indium oxide [Pnma]
functional: SevenNet-0 (machine-learned potential)
volume per atom: 12.9 Å^3/atom
experiment: In2O3 (R-3c): volume = 12.61 Å³/atom (diffraction)

FeCuCl$_4$ [Cmmm]
functional: PBEsol
volume per atom: 20.2 Å^3/atom

ZrNb$_2$Sr$_3$O$_9$ [P$\bar{3}$m1]
functional: SevenNet-l3i5 (machine-learned potential)
volume per atom: 14.0 Å^3/atom

MnBaF$_5$ [P2$_1$2$_1$2$_1$]
functional: PBE+U
volume per atom: 15.9 Å^3/atom
experiment: volume = 14.30 Å³/atom (diffraction)